Q: What does r2SCAN meta-GGA give for FrIn2Cl3 (I4/mmm)?
A: The calculated band gap is 2.64 eV.

Q: What does WC give for ordered Sc0.75Al0.25N (Pm-3m) (external pressure of 10 GPa)?
A: The calculated band gap is 0.22 eV.

Measurements on KYS2 (R-3m) find a band gap of 4.01 eV (doped, band edge in photoluminescence excitation).
Q: What does BEEF-vdW give for KYS2 (P-3m1) (on the lattice of KBiS2)?
A: The calculated band gap is 2.71 eV.

Q: What does PBEsol+U+SOC give for ZnIrF6 (R-3)?
A: The calculated band gap is 0.00 eV.

Q: What does HSE06 hybrid DFT give for AlBP2 (R3m)?
A: The calculated band gap is 1.35 eV.

Task: estimate the HSE06 hybrid DFT result for ordered Sc0.5Al0.5N (R3m).
Answer: calculated band gap 4.18 eV

Experiment gives SnS (orthorhombic) a band gap of 1.09 eV (indirect, bulk).
Q: What does rev-vdW-DF2 give for SnS (P3m1) (remark: doubtful: it relaxed to a cell whose proportions differ from the given one's by over 8%)?
A: The calculated band gap is 0.00 eV.

Q: What does HSE03 give for WNiGa (P-62m)?
A: The calculated band gap is 0.00 eV.

Q: What does HSE12s give for BaCu3Si (R3m)?
A: The calculated band gap is 0.00 eV.

Q: What does mTASK give for Ga3VO7 (R3m) (+2% biaxial strain in the (11-20) plane)?
A: The calculated band gap is 4.25 eV.

Task: estimate the HSE06 hybrid DFT result for Li3YAs2 (P-3m1).
Answer: calculated band gap 0.69 eV

In experiments on unstrained TiO2 (phase not stated), the band gap is 3.2 eV.
Q: What does PBEsol+DMFT give for ramsdellite-type TiO2 (constrained to the ZrO2 lattice)?
A: The calculated band gap is 3.94 eV.

Task: estimate the LC-ωPBE result for Au2HgGeS2Te2 (C2).
Answer: calculated band gap 6.44 eV

Task: estimate the GW (G0W0 from r²SCAN) result for AgHg2GaSe3S (Cm).
Answer: calculated band gap 0.53 eV

Q: What does HSE06 hybrid DFT give for Cd2PbS2Se (P1)?
A: The calculated band gap is 1.68 eV.

Q: What does evGW0@r²SCAN give for Cs2KRbAgAuP2 (P1)?
A: The calculated band gap is 1.86 eV.

Task: estimate the HISS result for Rb2CaMgF6 (Fm-3m) (external pressure of 3 GPa).
Answer: calculated band gap 10.67 eV

As measured, In0.25Ga0.75N (alloy, P63mc) has a band gap of 2.55 eV (film, 105 nm, 295 K, optical transmission).
Task: estimate the MVS result for ordered In0.25Ga0.75N (Amm2) ((001)-plane biaxial strain: +2%).
Answer: calculated band gap 1.50 eV

Task: estimate the HSE06 hybrid DFT result for MgGa2GeN4 (I-42m).
Answer: calculated band gap 3.44 eV

Q: What does r2SCAN meta-GGA give for CsMg4Bi3 (P4/mmm)?
A: The calculated band gap is 1.03 eV.

Q: What does DD-RSH-CAM+SOC give for ordered MgS0.4Se0.2Te0.4 (Cm)?
A: The calculated band gap is 3.43 eV.

Task: estimate the HISS result for V2MoMn (P4/mmm).
Answer: calculated band gap 0.00 eV

Task: estimate the GW (G0W0 from r²SCAN) result for Mg2ZnO3 (I4/mmm) (-2.4% axial strain in the [110] direction).
Answer: calculated band gap 4.80 eV

Q: What does HSE06 hybrid DFT give for CaSrAgGa (F-43m)?
A: The calculated band gap is 0.00 eV.

Q: What does SCAN give for Li4Mg3ZnAs4 (P-43m)?
A: The calculated band gap is 1.67 eV.

Q: What does HSE06+D3(BJ) give for V2MoTe6 (C2/m) (-1.5% axial strain in the [010] direction)?
A: The calculated band gap is 0.00 eV.

Experiment gives MoSe2 (R3m) an optical gap of 1.54 eV (nanostructure, 1 layer, photoluminescence).
Q: What does r²SCAN+D3(BJ) give for 3R-MoSe2 (+1.5% [1-100] uniaxial strain, lateral dimensions fixed)?
A: The calculated band gap is 0.98 eV.

Task: estimate the HSE06 hybrid DFT result for BeCdSi2P4 (I-4).
Answer: calculated band gap 2.05 eV

Task: estimate the evGW@r²SCAN result for ordered In0.75Al0.25As0.5Sb0.5 (Pmm2) (+3% axial strain in the [010] direction).
Answer: calculated band gap 0.40 eV

Q: What does HSE06 hybrid DFT give for CuGa3As2Te2 (P-4m2) ((110)-plane biaxial strain: +0.5%)?
A: The calculated band gap is 0.90 eV.

Q: What does HSE06 hybrid DFT give for TlPF4 (C2)?
A: The calculated band gap is 5.26 eV.

Q: What does HSE12s give for TiIr3 (Pm-3m) (constrained to the TiNi3 lattice)?
A: The calculated band gap is 0.00 eV.